Calculated properties

PbCdSTe (I-4m2) / r2SCAN / E_f: -0.47 eV per atom
MnPd7 (R-3m) / PET-OMat-S (machine-learned potential) / E_f: -0.13 eV per atom
ordered BeSn0.5Si0.5P0.5As1.5 (#1) / r2SCAN / E_f: -0.28 eV per atom
AlSe2 (#194) / r2SCAN+rVV10 (remark: doubtful: it includes the strain energy of another functional's geometry) / E_f: -0.50 eV per atom
InPt2Sc3 (#123) / HSE06 (remark: doubtful: it includes the strain energy of another functional's geometry) / E_f: -1.10 eV per atom
PbPtMgLi (#216) / PBEsol / E_f: -0.49 eV per atom
LiSbF6 (Fm-3m) / HSE06 (remark: doubtful: it includes the strain energy of another functional's geometry) / E_f: -2.62 eV per atom
TiAg4Te4 (#121) / HSE06 (remark: doubtful: it includes the strain energy of another functional's geometry) / E_f: -0.39 eV per atom
FePdSe4 (P21/c) / PBEsol / E_f: -0.36 eV per atom
GaCuBeSe3 (#9) / MS1 (remark: doubtful: it includes the strain energy of another functional's geometry) / E_f: -0.57 eV per atom
ZrHf2GeO8 (#111) / r2SCAN / E_f: -3.38 eV per atom
Co2NiSi2 (#51) / PBEsol / E_f: -0.56 eV per atom
Au8NbTi (#83) / r2SCAN (remark: doubtful) / E_f: -0.18 eV per atom
Ga2Cu2AgAu2 (#12) / r2SCAN / E_f: -0.07 eV per atom
Bi4PbSrO8 (#8) / LDA (remark: doubtful: it includes the strain energy of another functional's geometry) / E_f: -1.63 eV per atom
Mg4CdHgSe6 (P1) / PBEsol / E_f: -0.93 eV per atom
C16H28N2O2Zn (#5) / r2SCAN (remark: doubtful: it includes the strain energy of another functional's geometry) / E_f: -0.25 eV per atom
Ga2SSeTe (#6) / HSE06+D3(BJ) (remark: doubtful: it includes the strain energy of another functional's geometry) / E_f: -0.56 eV per atom
InGa2AlP4 (P-42m) / PET-OMat-S (machine-learned potential) / E_f: -0.41 eV per atom
Sn4PbTe5 (#12) / r2SCAN / E_f: -0.31 eV per atom
Ni2CoTa (#139) / RPA@r2SCAN / E_f: -0.23 eV per atom
Ni2LaMgSb2 (#164) / WC / E_f: -0.59 eV per atom
CuBa4O5 (#87) / r2SCAN / E_f: -2.21 eV per atom
TaZrHfTe6 (#146) / PET-OMAD-S (machine-learned potential) (remark: doubtful: it includes the strain energy of another functional's geometry) / E_f: -0.67 eV per atom
Rh5V4Nb (#123) / PBEsol / E_f: -0.38 eV per atom
Nb2Zr2Si3 (#12) / HSE06 / E_f: -0.56 eV per atom
HfSi3O8 (#12) / TPSS (remark: doubtful: it includes the strain energy of another functional's geometry) / E_f: -2.84 eV per atom
Cs6BiSbTe6 (R3m) / PBEsol / E_f: -0.76 eV per atom
SnCu2SrSb2 (#164) / r2SCAN+SOC / E_f: -0.30 eV per atom
Pb2Zn2Ba3Ge2 (#8) / MACE-MPA-0 (machine-learned potential) / E_f: -0.43 eV per atom
HfTa3 (Fm-3m) / HSE06 / E_f: 0.13 eV per atom
YOF (#194) / MS2 (remark: doubtful: it includes the strain energy of another functional's geometry) / E_f: -3.78 eV per atom [expt.: YOF (R-3m): formation enthalpy -1235 kJ/mol (powder, 298 K, oxide melt drop solution calorimetry)]